DFT results

crystal  space group  functional  result  measured
C8H8ClNO6  P-1  rVV10  volume 10 Å³/atom  volume 10.37 Å³/atom (223 K, diffraction)
HfNi4Zn2Ge  P4/mmm  DFT-HSE06  elastic stiffness coefficient c33 216.3 GPa; elastic stiffness coefficient c44 74.10 GPa; Hill-averaged Poisson ratio 0.338; vL (polycrystal) 4.906 km s⁻¹; polycrystalline transverse sound velocity 2.425 km s⁻¹; elastic-constant Debye temperature TD 345.7 K  -